## orthorhombic FeCoPt2 (Pmmm, orthorhombic)
EAM (force field) results
VRH shear modulus G: 61.52 GPa
Young's modulus (Voigt–Reuss–Hill average): 169.1 GPa
Poisson's ratio (Hill): 0.374
polycrystalline longitudinal sound velocity: 4.333 km/s
v_t (polycrystal): 1.942 km/s
Θ_D (elastic): 278.4 K

## TiNiSi4 (R-3m), (11-20) surface, 5.5 Å film
PBE results
surface energy per unit area: 1.47 J/m2

## (110)-oriented B1 RbBr surface, 12.1 Å slab
PBEsol results
VBM depth below vacuum: 5.46 eV

## WMoSe4 (P-6m2)
HSEsol results
calculated largest spacing between adjacent energy levels near the Fermi level: 1.392 eV
calculated gap between the highest occupied and lowest unoccupied levels: 1.392 eV
lab value: Mo0.5W0.5Se2 (monolayer, P63/mmc): optical gap 1.57 eV (monolayer, 300 K, photoluminescence)

## (100)-oriented orthorhombic BaSeO4 surface (Pnma, orthorhombic), 9.2 Å slab
MACE-MPA-0 (machine-learned potential) results
surface energy per unit area: 0.56 J/m2

## monoclinic ordered Sc2.5In0.5YN4 (Pm, monoclinic)
r2SCAN results
average electron effective mass: 0.30 m_0

## tetragonal CsMn2P2 (I4/mmm, tetragonal)
PBEsol results
lattice constant a: 3.753 Å
lattice parameter c: 14.47 Å
ρ: 4.964 g/cm³
mean nearest-neighbor separation: 2.510 Å
shortest nearest-neighbor distance: 2.246 Å
lab value: a = 4.098, c = 14.215 Å (diffraction)

## monoclinic TaSnTe4 (P2/m, monoclinic), free-standing 2D crystal, 1-layer-thick film
revPBE results
remark: doubtful: it includes the strain energy of another functional's geometry
ΔE_f: -0.19 eV per atom

## orthorhombic ordered AlAs0.75Sb0.25 (Pmm2, orthorhombic), Se_Sb center, 1 out of 4
r2SCAN results
substitution energy: -0.17 eV

## tetragonal ordered Hf0.5Zr0.5SiO4 (I-4m2, tetragonal)
SevenNet-l3i5 (machine-learned potential) results
ΔE_f: -3.14 eV per atom

## triclinic ordered HfTa1.5Nb1.5C4 (P1, triclinic), neutral Hf_Nb center (site 1 of 3), 32-atom simulation cell, with respect to the elemental phases
PET-OMat-S (machine-learned potential) results
defect formation enthalpy ΔH_f: -1.08 eV

## tetradymite-type Sb2SeTe2
HSE03 results
remark: doubtful: the step to a band edge, which was taken from another method's bands, may not hold here
calculated VBM–CBM gap: 0.00 eV
lab value: band gap 0.34 eV (296 K, optical transmission)